DFT results

According to DFT (PBEsol), triclinic CsNbOBrCl3 (P1, no. 1) (in the unit cell of CsVOBrCl3) has a lowest zone-center optical phonon frequency (negative if imaginary) of 43.94 cm⁻¹.
At the AM05 level, B2PAs (I-42d) (+1.6% biaxial strain in the (100) plane, other dimensions held) shows a calculated E_g^dir of 1.353 eV.
At the PET-OMat-S (machine-learned potential) level, orthorhombic Zr2Co2Ni (Immm, no. 71) (remark: without LO-TO splitting) shows a maximum zone-center phonon frequency (no LO-TO splitting) of 267 cm⁻¹.
At the r2SCAN meta-GGA level, orthorhombic Sc2GaP (Cmcm, no. 63) (biaxial ε_∥ = -0.5%, (001) plane) shows a lattice parameter a of 3.838 Å, a length of lattice vector b of 20.93 Å, a lattice constant c of 3.853 Å, a mass density of 4.091 g/cm³, a ⟨d_NN⟩ of 2.545 Å and a shortest Ga–X distance (X in the first shell) of 2.524 Å.
According to PET-MAD-S 1.6 (machine-learned potential), BaMgAg2Au (Imm2) has a G_VRH of 14.70 GPa, a Hill Young's modulus E_H of 40.03 GPa, a Poisson's ratio (Voigt–Reuss–Hill average) of 0.361, a longitudinal wave speed c_L in a polycrystal of 2.960 km s⁻¹, a transverse sound velocity v_t of the polycrystalline aggregate of 1.380 km s⁻¹ and a Θ_D (elastic) of 158.8 K.
According to DFT-LDA, ScInN2 (R-3m) (+2.4% biaxial strain in the (0001) plane) has a volume per atom of 12 Å3/atom.
According to r2SCAN meta-GGA, Sr2CuAgP2 (P-6m2) has a volume per atom of 22 Å3/atom.
According to PET-OMat-S (machine-learned potential), K4H2ClBr (P2/m) (+3% biaxial strain in the (001) plane) has a volume per atom of 31 Å3/atom.
According to PET-OMat-S (machine-learned potential), tetragonal Pd2CuAu (P4/mmm, no. 123) has a G_VRH of 32.97 GPa, a Hill Young's modulus E_H of 92.11 GPa, an elastic stiffness coefficient c11 of 178.5 GPa, an elastic stiffness coefficient c12 of 118.5 GPa, an elastic stiffness coefficient c13 of 147.2 GPa and an elastic stiffness coefficient c33 of 160.1 GPa.
At the PET-OMAD-S (machine-learned potential) level, monoclinic Ti4GaSn (C2/m, no. 12) shows a G_VRH of 59.96 GPa, a Hill Young's modulus E_H of 153.4 GPa, a Poisson's ratio (Voigt–Reuss–Hill average) of 0.279, a longitudinal wave speed c_L in a polycrystal of 5.589 km s⁻¹, a transverse sound velocity v_t of the polycrystalline aggregate of 3.095 km s⁻¹ and a Θ_D (elastic) of 400.8 K.
According to HSE06 hybrid DFT, trigonal SrPtSO6 (P312, no. 149) has a calculated bandgap of 4.0 eV.
According to RPA@r2SCAN, orthorhombic Mg3S2Se (Immm, no. 71) has a formation energy per atom of -1.7 eV/atom.
According to PET-OMat-S (machine-learned potential), TaPt2 (I4/mmm) has a lowest zone-center optical phonon frequency (negative if imaginary) of 105.0 cm⁻¹.
At the BEEF-vdW level, trigonal ordered PtSe1.5Te0.5 (P3m1, no. 156) shows a volume per atom of 24 Å3/atom.
According to HSE12s, Pb2GeSiO8 (C2/m) has a calculated E_g^dir of 1.707 eV.
At the DFT-LDA level, rhombohedral Sb2Te3 (R-3m) (+0.8% uniaxial strain along [1-100]) (remark: without LO-TO splitting) shows a maximum zone-center phonon frequency (no LO-TO splitting) of 166 cm⁻¹. In experiments on unstrained Sb2Te3 (rhombohedral, R-3m), the highest zone-centre phonon is 165 cm⁻¹ (Raman spectroscopy).
At the HSE06 hybrid DFT level, tetragonal ordered Sn0.25Si0.75 (P-4m2, no. 115) (external pressure of 1 GPa) shows a volume per atom of 23 Å3/atom.
At the DFT (PBEsol) level, NiPtAs4 (P21/c) shows a formation energy per atom of -0.4 eV/atom.
According to MACE-MPA-0 (machine-learned potential), monoclinic MgCd3OTe3 (Pm, no. 6) has a volume per atom of 30 Å3/atom.
According to DFT (PBEsol), SbScO3 (R3m) has a volume per atom of 15 Å3/atom.
According to MACE-MPA-0 (machine-learned potential), tetragonal Ti4AgZn (P4/mmm, no. 123) (remark: doubtful: it relaxed to a cell whose proportions differ from the given one's by over 8%) has a volume per atom of 17 Å3/atom.
According to DFT (PBEsol), rhombohedral InGaPSb (R3m, no. 160) (remark: without LO-TO splitting) has a maximum zone-center phonon frequency (no LO-TO splitting) of 304 cm⁻¹.
According to BLYP, TaRuN2 (Pmm2) has a density of states N(E) averaged over approximately E_F ± 0.2 eV of 0.340 states/eV per atom and an average band velocity magnitude at E_F of 4.403 10⁵ m/s.
At the r2SCAN meta-GGA level, rhombohedral GaAl3BP5 (R3m, no. 160) (biaxial ε_∥ = -2%, (0001) plane) (remark: without LO-TO splitting) shows a maximum zone-center phonon frequency (no LO-TO splitting) of 726 cm⁻¹.